Computed values

Task: estimate the PET-OMat-S (machine-learned potential) result for ordered Na0.5Li0.5SbF6 (R-3m) ((10-10)-plane biaxial strain: +1.6%).
Answer: volume 17.5 Å³ per atom

Q: What does rSCAN give for RuIr (R-3m)?
A: The density of states within about 0.4 eV of the Fermi level is 0.879 states/eV per atom.

Experimentally, V2Lu2O7 (Fd-3m) has an ordered moment of 0.95 μB (powder, for V, 5 K, SQUID saturation moment per V).
Task: estimate the PBE+U result for pyrochlore V2Lu2O7 (Fd-3m).
Answer: largest spin moment on one atom 1.030 μB

Q: What does PBE+D3(BJ) give for Sn6CuAg5 (P-3m1) ((0001)-plane biaxial strain: -1.5%)?
A: The theoretical band gap is 0.00 eV.

Q: What does LDA give for ScInAlN3 (Imm2)?
A: The formation energy is -1.22 eV per atom.

Task: estimate the PBE result for Y2HfGeO7 (Cm) (at 5 GPa).
Answer: theoretical band gap 2.18 eV

Task: estimate the PBE result for In6SbAs2P3 (P31m) ((0001)-plane biaxial strain: +1%).
Answer: strain normal to the (0001) plane -0.499 %

Task: estimate the PBEsol result for NaAlTe2 (I4/mcm) (-1.5% biaxial strain in the (001) plane) (remark: doubtful).
Answer: hole mass (harmonic mean over directions) 0.457 m_e

Q: What does r2SCAN give for a sheet of HfSeO?
A: The lowest optical phonon at the zone centre (negative if imaginary) is 130.9 cm⁻¹.

Task: estimate the PBE+rVV10L result for GaB3As4 (P3m1).
Answer: theoretical band gap 0.00 eV

Q: What does SevenNet-0 (machine-learned potential) give for FeNi4Co3 (P2/m)?
A: The shear modulus (Hill average) is 58.21 GPa, the Young's modulus (Hill average) is 156.8 GPa, the Poisson's ratio (Hill average) is 0.347, the longitudinal speed of sound in a polycrystal is 5.284 km/s, the transverse speed of sound in a polycrystal is 2.558 km/s and the elastic Debye temperature is 385.9 K.

Task: estimate the LAK result for ordered WVSe1.5Te2.5 (P3m1) (FM spin arrangement).
Answer: net magnetic moment 0.17 μB per atom

Q: What does GFN1-xTB (tight binding) give for CSi3 (R3m) ((0001)-plane biaxial strain: +2.4%) (remark: doubtful: so small a gap may close between the k-points)?
A: The theoretical band gap is 0.04 eV.

As measured, ZnGeN2 (Pna21) has a band gap of 3.2 eV.
Task: estimate the r²SCAN+D3(BJ) result for zinc germanium nitride (ZnGeN2) (R3m).
Answer: theoretical band gap 0.00 eV

Q: What does WC give for layered lithium nickel oxide ((0001)-plane biaxial strain: +1.2%)?
A: The net magnetic moment is 0.25 μB per atom.

Task: estimate the Stillinger-Weber (force field) result for ordered ZnS0.25Se0.5Te0.25 (Amm2) (remark: without LO-TO splitting).
Answer: highest zone-center phonon frequency 414 cm⁻¹